Computed values

According to DFT-HSE06, orthorhombic NbCoNiCu (space group Pmmm) has a v$_{t}$ (polycrystal) of 2.127 km s⁻¹ and a Θ$_{D}$ (elastic) of 311.1 K.
According to DFT-PBEsol, VNi2Al (space group P4/mmm) (-2% biaxial strain in the (001) plane) has an electronic DOS in a window of about ±0.2 eV centered on the Fermi energy of 0.917 states/eV per atom, a Fermi velocity averaged over the Fermi surface of 3.114 10⁵ m/s, an E$_{strained}$ − E$_{unstrained}$ of 4.631 meV per atom and an average in-plane stress (tensile positive) of -3.739 GPa.
At the DFT-r2SCAN level, hexagonal MnIrP (space group P$\bar{6}$2m) shows a bulk modulus B$_{0}$ of 167 GPa.
According to revTPSS, Heusler Co$_{2}$FeGe has a V/N of 11 Å3/atom.
According to SevenNet-l3i5 (machine-learned potential), tetragonal WAu$_{4}$ (space group I4/m) has a V/N of 18 Å3/atom.
At the rev-vdW-DF2 level, Mo3PtS7Te (space group Pm) shows an electronic DOS in a window of about ±0.4 eV centered on the Fermi energy of 0.168 states/eV per atom.
Measurements on AgInTe2 (I-42d) at ambient pressure find a volume of 33.02 Å³/atom (diffraction). According to MACE-MPA-0 (machine-learned potential), chalcopyrite silver indium ditelluride (at 4 gigapascals) has a V/N of 32 Å3/atom.
At the DFT-r2SCAN level, rhombohedral ZrNb$_{2}$WC$_{4}$ (space group R3m) shows a theoretical band gap of 0.0 eV.
At the DFT-PBEsol level, La2Pt3Cd3 (space group Amm2) shows a formation enthalpy of -0.6 eV atom⁻¹.
At the DFT-r2SCAN level, hexagonal TiW$_{2}$AlC$_{2}$ (space group P6$_{3}$/mmc) shows an a-axis length of 2.982 angstrom, a unit-cell parameter c of 18.86 angstrom, a density of 10.67 g cm⁻³ and a mean nearest-neighbour distance of 2.237 angstrom.
At the DFT (LDA) level, tetragonal TiW$_{4}$ (space group I4/m) shows an electronic DOS in a window of about ±0.2 eV centered on the Fermi energy of 0.561 states/eV per atom.
Experiment gives unstrained GeSe (Pnma) a refractive index of 4.25 (at 589 nm). According to r2SCAN+D3(BJ), orthorhombic germanium(II) selenide (GeSe) (space group Pmma) (at the lattice parameters of GeS) has a R(589 nm) of 22.86 %, a RI at 589 nm of 2.801, a k at 589 nm of 0.277, a RI at 193 nm of 1.894 and a k at 193 nm of 2.301.